First-principles data

Ti$_{6}$GaPb (P$\bar{6}$m2, hexagonal) was studied in PBE, where its atomic volume equals 17.6 Å³ per atom.

Hg$_{3}$Au$_{2}$S$_{4}$ (P$\bar{4}$2c, tetragonal) was studied in r2SCAN+rVV10, where its atomic volume equals 24.4 Å³ per atom.

BiCuS2 (Pnma) was studied in PBE, where its atomic volume equals 22.5 Å³ per atom. In experiments on it, the volume is 21.81 Å³/atom (diffraction).

PaAuSi (P$\bar{6}$m2, hexagonal) was studied in r²SCAN, where its atomic volume equals 20.4 Å³ per atom.

KHPO$_{3}$F (P2$_{1}$/c, monoclinic) was studied in r2SCAN+rVV10, where its atomic volume equals 13.1 Å³ per atom. Experiment gives KHPO3F (P21) a volume of 14.00 Å³/atom (diffraction).

Sr$_{3}$Bi$_{2}$Fe$_{2}$O$_{9}$ (Aem2, orthorhombic) was studied in r2SCAN+U, where its atomic volume equals 15.6 Å³ per atom.

Within r2SCAN+D4, As2I4 (P-1) is found to have an atomic volume of 39.4 Å³ per atom.

Within r2SCAN+rVV10, Mg7Bi5 (R-3m) is found to have an atomic volume of 27.6 Å³ per atom.